First-principles data

PNF2 (Cmc21, orthorhombic), Ge incorporated on the N sublattice, 1-in-8 replacement by rVV10 => lattice constant a 8.478 Å, lattice constant b 5.840 Å, lattice constant c 5.138 Å, mean distance from the doped site to its 2 nearest neighbours 2.388 Å, change in volume per atom 15.45 %
Pt5PdCu6 intermetallic (P2/m, monoclinic), Al incorporated on the Pt sublattice (next to 8 Cu and 4 Pt), 1-in-10 replacement by PBEsol => lattice constant a 4.482 Å, lattice constant b 5.437 Å, lattice constant c 6.500 Å, mean distance from the doped site to its 12 nearest neighbours 2.633 Å, change in volume per atom -0.417 %
Ti2Nb2In intermetallic, film with its surfaces parallel to the (010) planes, ≈11-Å-thick layer, indices in the ordered crystal's lattice basis by PBEsol => lattice constant a 2.890 Å, lattice constant b 13.95 Å, mean distance to the nearest neighbour 2.699 Å, height between the outermost atoms 8.943 Å
D019 WCo3, Mg incorporated on the Co sublattice, 1-in-18 replacement by r2SCAN => lattice constant a 5.096 Å, lattice constant c 4.133 Å, mean distance from the doped site to its 12 nearest neighbours 2.593 Å, change in volume per atom 1.851 %
MgZnO2 (Pna21) by r2SCAN => lattice constant a 5.646 Å, lattice constant b 6.498 Å, lattice constant c 5.156 Å, density 4.272 g/cm³, mean distance to the nearest neighbour 1.964 Å, shortest distance between two atoms 1.958 Å
MgY2Sn9 intermetallic (P4/mmm, tetragonal) by r2SCAN => lattice constant a 4.628 Å, lattice constant c 14.43 Å
Ti2Pd3 (C2/m), Cd substituting for Ti, 1 in 12 by r2SCAN => lattice constant a 4.640 Å, lattice constant b 14.43 Å, lattice constant c 4.641 Å, mean distance from the doped site to its 12 nearest neighbours 2.939 Å, change in volume per atom 0.831 %
zinc telluride, Cr incorporated on the Zn sublattice, 1-in-16 replacement by r2SCAN => lattice constant a 6.124 Å, mean distance from the doped site to its 4 nearest neighbours 2.704 Å, change in volume per atom 0.523 %
V6RhCo intermetallic (Pm-3, cubic) by r2SCAN => lattice constant a 4.685 Å
PdNi3 intermetallic (P4/mmm, tetragonal) by PBEsol => lattice constant a 2.574 Å, lattice constant c 6.949 Å, density 10.19 g/cm³, mean distance to the nearest neighbour 2.463 Å, shortest distance between two atoms 2.426 Å
potassium sodium ruthenium oxide (KNaRu2O6) (C2/c, monoclinic), Sr incorporated on the K sublattice, 1-in-4 replacement by HSE06 (remark: not the ground state) => lattice constant a 7.987 Å, lattice constant b 13.40 Å, lattice constant c 7.032 Å, mean distance from the doped site to its 6 nearest neighbours 2.569 Å, change in volume per atom -3.418 %
AgBC4N4 (P-43m) by HSE06 => lattice constant a 5.781 Å, density 1.915 g/cm³, mean distance to the nearest neighbour 1.306 Å, mean distance from N to its nearest neighbour 1.151 Å [expt.: a = 5.732 Å (single crystal, single-crystal X-ray diffraction), density = 1.964 g/cm³ (cubic, X-ray density)]
lutetium oxide (LuO2) (C2/m, monoclinic) by r2SCAN => lattice constant a 6.762 Å, lattice constant b 3.577 Å, lattice constant c 6.035 Å
barium bismuth tantalum oxide (Ba2BiTaO6) (R-3, rhombohedral), Cs incorporated on the Ba sublattice, 1-in-8 replacement by r2SCAN => lattice constant a 6.089 Å, lattice constant c 14.77 Å, mean distance from the doped site to its 3 nearest neighbours 3.056 Å, change in volume per atom 0.186 %
Mo4NiCuAl10 intermetallic (Pmmm, orthorhombic), Zn incorporated on the Al sublattice (next to 6 Al, 2 Cu and 4 Mo), 1-in-20 replacement by r2SCAN => lattice constant a 3.742 Å, lattice constant b 7.474 Å, lattice constant c 8.242 Å, mean distance from the doped site to its 12 nearest neighbours 2.728 Å, change in volume per atom -0.055 %
vanadium indium aluminum carbide (V4InAlC2) (P-6m2, hexagonal), Si incorporated on the In sublattice, 1-in-4 replacement by r2SCAN => lattice constant a 2.938 Å, lattice constant c 13.15 Å, mean distance from the doped site to its 12 nearest neighbours 2.863 Å, change in volume per atom -2.046 %
Cs3PS3 (R3m, rhombohedral) by HSE06 => lattice constant a 11.15 Å, lattice constant c 6.927 Å
TiIr2Al8 intermetallic (Immm, orthorhombic) by r2SCAN => lattice constant a 3.928 Å, lattice constant b 7.551 Å, lattice constant c 11.37 Å
CeCo4B4-type YRh4B4, Al incorporated on the B sublattice, 1-in-16 replacement by r2SCAN => lattice constant a 5.357 Å, lattice constant c 7.455 Å, mean distance from the doped site to its nearest neighbour 2.153 Å, change in volume per atom 2.308 %
YbRhIn5 intermetallic (P4/mmm, tetragonal), Ca incorporated on the Yb sublattice, 1-in-4 replacement by r2SCAN => lattice constant a 4.629 Å, lattice constant c 7.467 Å, mean distance from the doped site to its 12 nearest neighbours 3.250 Å, change in volume per atom 0.559 %
rubidium tin arsenide (Rb2SnAs2) (Ibam, orthorhombic), Ga incorporated on the Sn sublattice, 25% Ga doping by r2SCAN => lattice constant a 7.490 Å, lattice constant b 14.09 Å, lattice constant c 6.855 Å, mean distance from the doped site to its 4 nearest neighbours 2.526 Å, change in volume per atom -1.915 %
α-diniobium carbide (Pnma, orthorhombic) by r2SCAN => lattice constant a 10.97 Å, lattice constant b 3.093 Å, lattice constant c 4.977 Å, density 7.780 g/cm³, mean distance to the nearest neighbour 2.180 Å, mean distance from Nb to its 3 nearest neighbours 2.196 Å [expt.: Nb2C (hexagonal): density = 7.8 g/cm³ (298 K)]
calcium cobalt carbide (Ca2CoC) (I-42d, tetragonal), Ba incorporated on the Ca sublattice, 1-in-12 replacement by r2SCAN => lattice constant a 10.00 Å, lattice constant c 3.589 Å, mean distance from the doped site to its 4 nearest neighbours 2.912 Å, change in volume per atom 2.033 %
K2SiAs2 (Ibam, orthorhombic), Se incorporated on the As sublattice, 1-in-12 replacement by r2SCAN => lattice constant a 7.002 Å, lattice constant b 13.32 Å, lattice constant c 6.416 Å, mean distance from the doped site to its 2 nearest neighbours 2.777 Å, change in volume per atom 0.969 %
Au2CuSn3 intermetallic (C2/m, monoclinic) by r2SCAN => lattice constant a 13.07 Å, lattice constant b 4.306 Å, lattice constant c 9.159 Å, density 10.49 g/cm³, mean distance to the nearest neighbour 2.701 Å, β of the conventional cell 91.26 °
sodalite-type Cd4Al6O12S by r2SCAN => lattice constant a 8.843 Å [expt.: a = 8.82 Å (powder)]
TiNb3C2P2 (P3m1), Bi substituting for P (next to 3 Nb and 3 Ti), 1 in 8 by r2SCAN => lattice constant a 3.292 Å, lattice constant c 11.71 Å, mean distance from the doped site to its 6 nearest neighbours 2.725 Å, change in volume per atom 2.740 %
cadmium metagermanate perovskite by HSE06 => lattice constant a 5.272 Å, lattice constant b 7.440 Å, lattice constant c 5.214 Å, density 7.569 g/cm³, mean distance to the nearest neighbour 1.967 Å, shortest distance between two atoms 1.899 Å [expt.: a = 5.261, b = 7.426, c = 5.211 Å (diffraction, on the paper's own axes); CdGeO3 (diopside type, C2/c): density = 5.7 g/cm³ (direct density measurement)]
Ni3Ti-type TiPt3, Ca incorporated on the Pt sublattice (site 2 of 2), 1-in-24 replacement by r2SCAN => lattice constant a 5.579 Å, lattice constant c 9.124 Å, mean distance from the doped site to its 12 nearest neighbours 2.843 Å, change in volume per atom 1.700 %
GaAl4As2Sb3 (I-4m2, tetragonal) by HSE06 => lattice constant a 4.229 Å, lattice constant c 29.84 Å, density 4.311 g/cm³, mean distance to the nearest neighbour 2.575 Å, shortest distance between two atoms 2.508 Å
BaMg2AuAg intermetallic (I4mm, tetragonal), Y incorporated on the Ba sublattice, 1-in-5 replacement by r2SCAN => lattice constant a 4.412 Å, lattice constant c 12.80 Å, mean distance from the doped site to its 16 nearest neighbours 3.603 Å, change in volume per atom -3.664 %
hafnium oxide (Hf4O) (C2/c, monoclinic), Zr incorporated on the Hf sublattice (14-fold site), 1-in-24 replacement by r2SCAN => lattice constant a 6.438 Å, lattice constant b 11.19 Å, lattice constant c 5.079 Å, mean distance from the doped site to its 2 nearest neighbours 2.261 Å, change in volume per atom 0.215 %